Calculated properties

formula; symmetry; system; functional; remark; result; measured
Ta4Al4Mg8SeN15; P1, no. 1; -; GW (G₀W₀@r2SCAN); -; "computed widest gap in the density of states around EF 3.111 eV; computed ε(lowest unoccupied) − ε(highest occupied) 0.992 eV"; -
CuKC2; P42/mmc, no. 131; Na_K, site fraction 1/8; HSE06 hybrid DFT; -; "computed widest gap in the density of states around EF 3.107 eV; computed ε(lowest unoccupied) − ε(highest occupied) 3.107 eV"; -
melilite-type CoBa2Si2O7; -; Sr_Ba, 12.5% Sr-doped; HSE06 hybrid DFT; -; "computed widest gap in the density of states around EF 4.566 eV; computed ε(lowest unoccupied) − ε(highest occupied) 4.566 eV; total magnetic moment per cell 12 μB; maximum site-projected spin moment 2.633 μB"; -
stannite CdCu2GeSe4; -; Ru_Cu, 6.25% Ru-doped; r2SCAN0; doubtful; computed widest gap in the density of states around EF 0.707 eV; undoped CdCu2GeSe4 (tetragonal stannite, I-42m): band gap 1.2 eV (single crystal, 300 K, optical absorption)
Ga4P3Sb; I-42m, no. 121; S_P (site 2 of 2), site fraction 1/12; r2SCAN+rVV10; -; "computed widest gap in the density of states around EF 1.252 eV; computed ε(lowest unoccupied) − ε(highest occupied) 0.000 eV"; -
CdMgSe2; Pmc21, no. 26; -; HSE06 hybrid DFT; -; "computed widest gap in the density of states around EF 2.609 eV; computed ε(lowest unoccupied) − ε(highest occupied) 2.609 eV"; -
ZnCd3Se4; P-43m, no. 215; Li_Zn, site fraction 1/4; HSE06 hybrid DFT; -; "computed widest gap in the density of states around EF 1.794 eV; computed ε(lowest unoccupied) − ε(highest occupied) 0.000 eV"; -
epsilon-FeSi; -; -; HSE06 hybrid DFT; -; "computed widest gap in the density of states around EF 1.486 eV; computed ε(lowest unoccupied) − ε(highest occupied) 1.486 eV"; band gap 0.07 eV (cubic B20, single crystal, infrared reflectivity)